Calculated properties

* C₄N₄Te₄ (C2/m): HSE06+D3 formation energy per atom 0.62 eV per atom
* AlIr₃NiSi₃ (P2₁), spin-paired calculation: r²SCAN formation energy per atom -0.67 eV per atom
* K4FeCrS4 (I222): r²SCAN formation energy per atom -1.16 eV per atom
* Ni₃CoY₄Sb₄ (P4̄3m): GGA-PBEsol formation energy per atom -0.87 eV per atom
* CuHf₂Mg₂P₄ (P6̄m2): r²SCAN formation energy per atom -0.93 eV per atom
* CuDyRb₂Se₃ (R3̄m): r²SCAN formation energy per atom -1.50 eV per atom
* GaAuDy (Pnma): GGA-PBE formation energy per atom -0.82 eV per atom
* BiTl₂Na (F4̄3m): r²SCAN formation energy per atom -0.18 eV per atom
* Sn₂FeF₆ (P1): r2SCAN+U formation energy per atom -2.42 eV per atom
* PdSeCl (C2/m): r2SCAN+rVV10 formation energy per atom -0.53 eV per atom
* Pt₄Ni₃Co₂V₃ (I4̄m2): r²SCAN formation energy per atom -0.36 eV per atom
* AuCl (Cmcm): rev-vdW-DF2 formation energy per atom -0.22 eV per atom; vs measured: AuCl (I41/amd): formation enthalpy -35 kJ/mol, or -0.181 eV/atom (298 K)
* ScTlS₂ (P6₃/mmc): HSE formation energy per atom -1.50 eV per atom
* Na2Tl4SCl4 (P4/mnc): r2SCAN+rVV10 formation energy per atom -1.23 eV per atom
* InZn₂LiSe₄ (I4̄): r²SCAN formation energy per atom -0.94 eV per atom
* Mn₅K₂F₁₂ (R3̄): r2SCAN+U formation energy per atom -2.95 eV per atom
* Os2NbIn (Fm-3m): r²SCAN formation energy per atom -0.07 eV per atom
* Pb₂SrBa₂O₇ (Cmc2₁): r²SCAN formation energy per atom -2.09 eV per atom
* Nb₂CuSe₄ (Pnnm): r2SCAN+rVV10 formation energy per atom -0.85 eV per atom
* CuMnO₅S (C2/m): r²SCAN formation energy per atom -1.41 eV per atom
* ZnCs₂SiO₄ (Cm): r²SCAN formation energy per atom -2.28 eV per atom
* BeTi₂Cs₂As₄ (P4₂/mcm): r2SCAN+rVV10 formation energy per atom -0.73 eV per atom
* BaThP₂O₈ (C2/c): r2SCAN+rVV10 formation energy per atom -3.27 eV per atom
* Zr₃Sc₂Si₃ (P6₃/mcm): GGA-PBE formation energy per atom -0.80 eV per atom
* SnMn₂F₁₂ (R3̄): r2SCAN+U formation energy per atom -2.48 eV per atom
* Cs7V2F11 (I4/mmm): r2SCAN+U formation energy per atom -2.96 eV per atom
* BiYBr₆ (R3): GGA-PBE formation energy per atom -1.35 eV per atom
* YOCl (Pmmn): r2SCAN+D4 formation energy per atom -3.42 eV per atom; vs measured: YOCl (P4/nmm): formation enthalpy -1005 kJ/mol (powder, 298 K, solution calorimetry in 4 N HCl)
* RhFe₃Sr₂Si₄ (P4̄m2): r²SCAN formation energy per atom -0.42 eV per atom
* MoVCl₆ (R3̄): r2SCAN+U formation energy per atom -1.31 eV per atom
* Ga₇Pt₃ (Im3̄m): GGA-PBE formation energy per atom -0.53 eV per atom
* PdMnCoF₆ (P312): r2SCAN+U formation energy per atom -2.23 eV per atom